Calculated properties

Q: What does r2SCAN give for Lu5YN6 (C2/m)?
A: The calculated Eg (direct) is 0.91 eV.

Task: estimate the r2SCAN+D4 result for NbWONI4 (P1).
Answer: ΔHf -0.8 eV/atom

Q: What does r2SCAN+rVV10 give for Li10Bi4Te3 (P4/mmm)?
A: The ΔHf is -0.8 eV/atom.

Q: What does r2SCAN give for MnBeB3 (Cm)?
A: The mean atomic volume is 8 Å^3/atom.

Task: estimate the r2SCAN+rVV10 result for AgBi4Rh7SnSe11 (R3).
Answer: calculated Eg (direct) 0.41 eV

Task: estimate the r2SCAN result for SrAlSn (P-3m1).
Answer: calculated density 4.39 g/cm3, decomposition energy (negative if stable) 41 meV per atom, cohesive energy 3.37 eV/atom and total DOS at the Fermi energy 0.36 per eV per atom

Q: What does HSE06 give for layered lithium cobaltate (R-3m) (temperature: 300)?
A: The BTE-calculated κ_latt in the direction of easiest heat flow at 300 K (DFT-HSE06) is 33.63 W/m·K, the κL,avg (300 K, isotopically pure, BTE, HSE06) is 25.28 W/m·K, the four-phonon scattering fraction for heat-carrying phonons at 300 K (BTE, HSE06) is 20.0 %, the κ-weighted median phonon MFP (HSE06, BTE, 300 K) is 23.5 nm, the a-axis lattice thermal conductivity at 300 K (BTE, HSE06) is 33.63 W/m·K and the bb component of the lattice thermal conductivity tensor at 300 K (BTE with HSE06 force constants) is 33.63 W/m·K.
In experiments on it, the thermal conductivity is 4 W/(m K) (polycrystal, 280 K, steady-state).

Q: What does r2SCAN+rVV10, with independent particles give for RhPdIn2 (Fm-3m)?
A: The Im(ñ) of the film at 193 nm is 2.05, the film n at 193 nm is 2.14 and the layer thickness d (OD = 3, λ = 193 nm) is 51 nm.

Task: estimate the Eliashberg theory (on r2SCAN's linear response, with PBEsol's spin-orbit correction) result for Lu2Sc2SiBiTe2 (R-3m) (spin-orbit: if heavy).
Answer: Tc from the isotropic Eliashberg equations using r2SCAN with any SOC correction applied 0.0 K, r2SCAN superconducting critical temperature from the anisotropic Eliashberg equations with any spin–orbit coupling (SOC) correction applied 0.0 K, r2SCAN e-ph coupling parameter λ (incl. SOC correction, if any) 0.20, logarithmic moment ω_log of the Eliashberg spectral function at the r2SCAN level, after any spin-orbit correction 14.9 meV, linear specific heat coefficient γel (r2SCAN, incl. any SOC correction) 6.44 mJ/(mol K²) and λ × mean-squared phonon energy 75 meV²

Q: What does r2SCAN give for Ag2SnS2Cl2 (R-3m)?
A: The net magnetization is 0.0 μB/atom.

Task: estimate the PET-MAD corrected by r2SCAN result for Na2LaAg(BO3)2 (P21/c) (temperature: 800).
Answer: CTE anisotropy Δα (max − min over a, b and c) between 300 K and 800 K, from MD using a DFT-corrected force field 27.5 10⁻⁶/K

Q: What does r2SCAN+rVV10 give for LiSb3Te2 (P-3m1) (remark: without spin-orbit coupling)?
A: The calculated bandgap energy is 0.1 eV.

Q: What does HISS give for YCu3Sc2S6 (P31m)?
A: The calculated Eg (HISS) is 2.52 eV and the calculated smallest vertical gap relative to the band gap Eg, both from HISS is 0.70 eV.

Q: What does r2SCAN+U give for Mg2VO3 (C2/m)?
A: The phonon mean free path at 50% cumulative lattice thermal conductivity at 300 K (BTE, r2SCAN+U) is 51.0 nm and the four-phonon contribution to the total scattering rate of heat-carrying phonons at 300 K (BTE, r2SCAN+U) is 5.3 %.

Q: What does r2SCAN give for NiZn2 (Cmmm)?
A: The net magnetization is 0.0 μB/atom.

Task: estimate the linear response in PBEsol result for Hf3Ti2NbN6 (C2/m).
Answer: total EPC strength 0.88

Q: What does r2SCAN+rVV10 give for Cs3SnPTe2 (P21/c)?
A: The calculated density is 4.51 g/cm3, the decomposition energy (negative if stable) is 45 meV per atom and the cohesive energy is 2.94 eV/atom.

Q: What does PBEsol give for Sr2Re2O9 (P4/nmm)?
A: The calculated Eg (direct) is 2.45 eV and the calculated E_gap with SO coupling is 2.44 eV.

Task: estimate the r2SCAN+DMFT at 600 K with a fixed double counting, paramagnetic, with an assumed rate for phonons result for C16 Zr2Fe (double counting: fixed, bands: r2scan, kelvin: 600) (remark: with mostly assumed scattering).
Answer: electrical resistivity at 600 K from dynamical mean-field theory 52 micro-ohm cm and S (DMFT, 600 K) 6 μV/K

Task: estimate the PBEsol result for a VW(061) slab (Cmmm).
Answer: surface energy σ 3.6 J/m^2

Q: What does r2SCAN give for B22P3S4 (R-3m)?
A: The bulk modulus B0 is 71 GPa.

Task: estimate the r2SCAN result for K4Zn7Sn6Sb10 (R3c) (temperature: 300).
Answer: c-axis lattice thermal conductivity at 300 K from the Boltzmann transport equation with r2SCAN 0.47 W/m·K

Q: What does r2SCAN give for Cs2PbSnBi2 (Pnma)?
A: The mean atomic volume is 50 Å^3/atom.

Q: What does perturbation theory (r2SCAN) give for CuAu3Ga2Al2Te8 (P-4) (temperature: 600, bands: hse06, carriers: holes, doping: 19)?
A: The ε∞ (AMSET input) is 11.9.

Task: estimate the r2SCAN result for Li3PbSb3Te7 (R3).
Answer: shear modulus of elasticity 14 GPa and Young's modulus 35 GPa

Task: estimate the r2SCAN result for zinc-blende beryllium telluride (temperature: 300).
Answer: c-axis lattice thermal conductivity at 300 K from the Boltzmann transport equation with r2SCAN 77.35 W/m·K

Task: estimate the r2SCAN, of the electrons alone, at long wavelengths result for SrCN2 (Pnnm).
Answer: refractive index n 1.744 and birefringence δ 0.295

Task: estimate the r2SCAN result for Ra3Sc2IrO9 (P-3m1).
Answer: mean atomic volume 15 Å^3/atom

Q: What does r2SCAN give for Hf3TiPt4 (Im-3m) (remark: the magnetic order is undecided)?
A: The net magnetization is 0.0 μB/atom.

Task: estimate the r2SCAN+rVV10 result for CsBaP (P4/nmm).
Answer: calculated bandgap energy 1.5 eV

Q: What does Boltzmann equation in the hybrid HSE06 give for CuMg5O6 (Pmma) (temperature: 300)?
A: The mean relative phonon linewidth at 300 K (BTE, HSE06) is 1.07 %.

Q: What does Boltzmann equation in PET-OMat, on a structure that the potential relaxed and DFT didn't give for Cu3Pt2O5 (P42/m) (temperature: 300, grain: 50)?
A: The mean LTC in 50 nm grains at 300 K from Boltzmann transport calculations using a machine-learned force field is 6.28 W/m·K.